DFT results

C10H12N2 (P2_1/c, #14), at 1.5 GPa
functional: r2SCAN+D3(BJ)
theoretical bandgap energy: 4.10 eV

Cd3Zn2Te4Se (Cm, #8), at 1.5 GPa
functional: vdW-DF
theoretical bandgap energy: 0.86 eV

BaSrMgLaTe4 (P2/m, #10)
functional: r²SCAN
theoretical bandgap energy: 0.00 eV

Si9C7 (R3m, #160), at 2 GPa
functional: r2SCAN+rVV10
theoretical bandgap energy: 0.00 eV

HfW2O8 (P-3m1, #164), -2% (0001) biaxial strain
functional: HSE06+D3(BJ)
theoretical bandgap energy: 5.06 eV

Co2Pt4AuCu (P4mm, #99), ε_biax = +3% in the (110) plane, all other strains zero
functional: HSE
theoretical bandgap energy: 0.00 eV

Pd9Ni2S (P4/mmm)
functional: HSE
theoretical bandgap energy: 0.00 eV

CB4Cl6O (R3m, #160)
functional: r²SCAN
theoretical bandgap energy: 4.58 eV

TaCu (P21/m)
functional: HSE
theoretical bandgap energy: 0.00 eV

TiZr3S4Se4 (P3m1, #156), ε_[1-100] = +0.5%, uniaxial
functional: HSEsol
theoretical bandgap energy: 0.84 eV

Fe5PtNi2 (I4/mmm, #139)
functional: r²SCAN
theoretical bandgap energy: 0.00 eV

Cu4Hg2SiGeS4Se4 (P1, #1)
functional: N12-SX
theoretical bandgap energy: 1.05 eV

TaNiPd (Pmmn, #59)
functional: HSE
theoretical bandgap energy: 0.00 eV

Ca5S4Se (C2/m), +0.75% shear strain between [001] and [010]
functional: GGA-PBEsol
theoretical bandgap energy: 2.02 eV

MoPt2Al4 (R-3m, #166), keeping the CrPt2Al4 lattice
functional: HSE
theoretical bandgap energy: 0.00 eV

NiSe2 (R-3m)
functional: r2SCAN+D3(BJ)
theoretical bandgap energy: 0.00 eV

LaPdSb (P63/mmc)
functional: r2SCAN+SOC
theoretical bandgap energy: 0.00 eV

Bi3As5Te6 (Pm), +1% biaxial strain in the (001) plane
functional: N12
theoretical bandgap energy: 0.00 eV

C28H22O2S4 (P2_1/c, #14)
functional: rVV10
theoretical bandgap energy: 1.05 eV

MnCu5 (Amm2, #38)
functional: HSE
remark: not the ground state
theoretical bandgap energy: 0.00 eV

Fe8InGaAl6 (Fmmm, #69), non-spin-polarized
functional: BEEF-vdW
theoretical bandgap energy: 0.00 eV

CsUTiTe5 (Pmma, #51), +0.8% (001) biaxial strain
functional: HSE
theoretical bandgap energy: 0.00 eV

TiAu4 (I4/m, #87)
functional: WC
theoretical bandgap energy: 0.00 eV

ordered Cd0.5Zn0.5Se (P3m1, #156)
functional: LDA
theoretical bandgap energy: 0.79 eV
experimental value: Cd0.5Zn0.5Se (alloy, F-43m): band gap = 2.1 eV (experimental value quoted from Adachi's 2009 compilation)